At the an optimally tuned hybrid level, tetragonal Be5 Ca1 N4 [I4̄, #82] shows a calculated band gap Eg of 4.53 eV.
According to DFT (r2SCAN), tetragonal Al2 Co1 Pt2 [I4/mmm, #139] has a formation enthalpy of -0.73 eV per atom.
According to r2SCAN+rVV10, In7Te8Cl5 [P1] has a G-modulus of 7 GPa and a modulus of elasticity in tension of 18 GPa.
At the DFT (r2SCAN) level, tetragonal Al4 Cu1 Ge2 Na2 Pt1 [P4mm, #99] shows an average volume per atom of 18.3 Å³/atom.
According to r2SCAN0, Mg16ThSi7O32 [P-43m] has a magnetic moment of 0.00 μ_B/atom.
According to DFT (r2SCAN), trigonal Hf3 N2 Sn2 [P3̄m1, #164] has a maximum local magnetic moment of 0.03 Bohr magnetons, a volume magnetization μ0M of 0.03 T and an absolute DOS spin polarization at EF of 39 %.
According to r2SCAN+rVV10, cubic H3 Ta4 [I4̄3d, #220] has a formation enthalpy of -0.21 eV per atom.
At the DFT (r2SCAN) level, tetragonal Ag1 Ga1 O4 Zn2 [I4̄2m, #121] shows a density ρ of 6.12 g/cc, an E_compound − E_competing phases of 81 meV per atom and a cohesive energy Ec of 3.92 eV per atom.
According to r2SCANh, monoclinic Be15 Pt1 Se16 [C2/m, #12] has a calculated band gap Eg of 2.40 eV.
According to hybrid DFT (HSE06), tetragonal bismuth copper oxysulfide (BiCuOS) [P4/nmm, #129] has a calculated band gap Eg of 1.43 eV. In experiments on BiCuOS (P4/nmm), the band gap is 1.1 eV (tetragonal ZrCuSiAs type, powder, 300 K, UV-Vis diffuse reflectance).
According to DFT (r2SCAN), GeSiB5 [C2] has a G-modulus of 144 GPa and a modulus of elasticity in tension of 331 GPa.
According to HSE06, as a correction to r2SCAN+rVV10, the (010) facet of orthorhombic rubidium tin tribromide (RbSnBr₃) [Pnma, #62] (against: TiO2) has an E_vac − E_VBM (HSE06) of 4.55 eV and an EA (HSE06) of 3.00 eV.
According to DFT (r2SCAN), monoclinic Bi1 Ca1 La1 O6 Sr1 (101̄) [Pc, #7] has a γ_surf of 1.15 J/m2.
At the r2SCAN+rVV10 level, orthorhombic In3 Mg2 (010) [Cmmm, #65] shows a work function of 4.33 eV.
According to r2SCAN+rVV10, monoclinic Mo1 O6 W1 [P2₁/m, #11] has a density ρ of 5.79 g/cc, an E_compound − E_competing phases of 84 meV per atom, a cohesive energy Ec of 6.06 eV per atom and a N(EF) of 0.11 per eV per atom.
At the r2SCAN+rVV10 level, cubic Hg1 Mo1 Ti2 (110) [Fm3̄m, #225] shows a γ_surf of 2.18 J/m2.